As measured, NpBr3 (P63/m) has a volume of 29.73 Å³/atom (diffraction).
Q: What does hybrid DFT (HSE06) give for NpBr3 in P63/m?
A: The volume is 30.5 Å³/atom.

Q: What does PET-OMAD-S (machine-learned potential) give for MgHg2Zn3Te6 in Cm?
A: The formation energy is -0.37 eV/atom.

In experiments on WV2O6 (P42/mnm), the ordered moment is 0.9 μB (for V, neutron powder diffraction).
Task: estimate the DFT (r2SCAN) result for trirutile WV2O6.
Answer: density of states within about 0.4 eV of the Fermi level 0.368 states/eV per atom, spin polarisation near the Fermi level 99.21 % and largest spin moment on one atom 1.566 μB

Task: estimate the CHGNet 0.3.0+D3(BJ) (machine-learned potential) result for ordered ZnSiP0.5SbAs0.5 in C2 (ε_biax = +3% in the (001) plane) (remark: doubtful: it relaxed to a cell whose proportions differ from the given one's by over 8%).
Answer: volume 23.4 Å³/atom

Measurements on TiC (Fm-3m) find a volume of 10.13 Å³/atom (diffraction).
Q: What does MS-B86bl give for titanium(IV) carbide (TiC) in P-6m2?
A: The volume is 10.9 Å³/atom.

Task: estimate the AM05 result for calcium molybdenum oxide (Ca2MoO5) in I4mm.
Answer: theoretical smallest direct gap 3.438 eV

Task: estimate the DFT (LDA) result for Ru3Rh in Pmm2 (on the lattice of Ru3Co).
Answer: theoretical band gap 0.00 eV

Task: estimate the PET-OMat-S+D3(BJ) (machine-learned potential) result for Sb2SSeTe in C2/m.
Answer: bulk modulus 29 GPa

Q: What does DFT (PBEsol) give for potassium neodymium oxide (KNdO2) in R-3m?
A: The magnetic moment is 0.75 μB/atom.

Task: estimate the SG4 result for BaCa2Zn2CdSn in R3m.
Answer: theoretical band gap 0.00 eV

Q: What does DFT (PBEsol) give for Ti3TaCo4Si4 in Pmm2?
A: The density of states within about 0.4 eV of the Fermi level is 0.837 states/eV per atom.

Q: What does DFT (PBEsol) give for cadmium zinc sulfide (CdZn5S6) in R3 (uniaxial [11-20] strain of +1.5%)?
A: The hole mass (harmonic mean over directions) is 0.428 m_e, the energy relative to the unstrained cell is 1.097 meV/atom and the uniaxial stress, positive in tension is 1.267 GPa.

Q: What does PBE0-1/3+SOC give for Rb2I3BrF2 in Cmcm (50% unlike-species pairs, Amm2 ordering) (remark: doubtful: it includes the strain energy of another functional's geometry)?
A: The energy relative to the I4mm order is -3.198 meV/atom.

Q: What does DFT (r2SCAN) give for the Pt-Al compound Pt2Al in Pnma (ε_biax = +1.2% in the (010) plane)?
A: The lattice constant a is 5.479 Å, the lattice constant b is 4.022 Å, the lattice constant c is 8.037 Å, the density is 15.64 g/cm³, the mean distance to the nearest neighbour is 2.554 Å and the shortest distance from Al to its first shell of neighbours is 2.543 Å.

Q: What does PBEsol+SOC give for barium yttrium iron oxide (BaYFe2O5) in P4/mmm (remark: doubtful: the k-mesh, or the interpolation on it, may be too coarse)?
A: The density of states within about 0.2 eV of the Fermi level is 0.380 states/eV per atom.

Q: What does DFT (r2SCAN) give for the Fe-Cu compound FeCu3 in I4/mmm (using the FeIr3 cell parameters)?
A: The magnetic moment is 0.83 μB/atom.

Q: What does PET-OMat-S+D3(BJ) (machine-learned potential) give for ordered CrS1.5Se0.5 in P3m1 ((0001) plane strained biaxially by +1%, remaining dimensions unchanged)?
A: The energy relative to the unstrained cell is 2.471 meV/atom and the mean in-plane stress, positive in tension is 2.434 GPa.

Q: What does EAM (force field) give for the W-Pd-Ag-Au compound W2Pd2AgAu in Imma?
A: The bulk modulus is 147 GPa.

Q: What does rVV10 give for C4H10Br2CuN10 in P-1 (under an applied pressure of 2 GPa)?
A: The lowest optical phonon at the zone centre (negative if imaginary) is 62.54 cm⁻¹.

Task: estimate the DFT (PBEsol) result for vacancy-ordered double perovskite cesium hexachlorotellurate(IV).
Answer: shear modulus (Hill average) 6.18 GPa, Young's modulus (Hill average) 15.63 GPa, elastic constant C11 17.62 GPa, elastic constant C12 7.73 GPa and elastic constant C44 7.18 GPa

Q: What does DFT (LDA) give for lead mercury zinc telluride (PbHg2ZnTe4) in I-4?
A: The theoretical band gap is 0.35 eV.

Q: What does HSE06+D3 give for C12H10I2ZnN2O4 in P-1?
A: The volume is 12.3 Å³/atom.

Task: estimate the MS0 result for Ga8P4As3Sb in P3m1 (remark: doubtful: it includes the strain energy of another functional's geometry).
Answer: formation energy -0.32 eV/atom

Task: estimate the DFT (r2SCAN) result for Hg3BiI3 in Pm (-3% uniaxial strain along [010]).
Answer: volume 40.6 Å³/atom

Task: estimate the DFT (PBEsol) result for the Ti-Au-In compound Ti3Au2In in P4/mmm (under an applied pressure of 8 GPa) (remark: doubtful).
Answer: largest spin moment on one atom 0.000 μB

Task: estimate the r2SCAN+D3(BJ)-ATM result for Ca6In2O in Fm-3m (+1% biaxial strain in the (110) plane).
Answer: volume 27.3 Å³/atom

Q: What does DFT (r2SCAN) give for the Mn-Fe-Pt compound Mn2Fe5Pt3 in P2/m (remark: doubtful: it includes the strain energy of another functional's geometry)?
A: The formation energy is -0.07 eV/atom.

Q: What does DFT (PBEsol) give for indium tin sulfide (In2SnS5) in P1?
A: The hole mass (harmonic mean over directions) is 0.606 m_e.

Task: estimate the PET-OMat-S (machine-learned potential) result for rock-salt thallous chloride in Fm-3m (ε_biax = +2% in the (110) plane).
Answer: energy relative to the unstrained cell 2.309 meV/atom and mean in-plane stress, positive in tension 0.512 GPa

Q: What does rev-vdW-DF2 give for rhodium(IV) oxide (RhO2) in R-3m (using the CoO2 cell parameters)?
A: The density of states within about 0.2 eV of the Fermi level is 1.038 states/eV per atom, the mean Fermi velocity is 1.360 10⁵ m/s, the spin polarisation near the Fermi level is -17.72 % and the largest spin moment on one atom is 0.432 μB.

Task: estimate the MS2 result for GeIn2S4 in C2/m (remark: doubtful).
Answer: hole mass (harmonic mean over directions) 0.388 m_e

Q: What does r2SCAN+rVV10 give for ordered TiSe1.5Te0.5 in P-6m2?
A: The lattice constant a is 3.551 Å, the lattice constant c is 26.03 Å, the density is 5.379 g/cm³ and the mean distance to the nearest neighbour is 2.629 Å.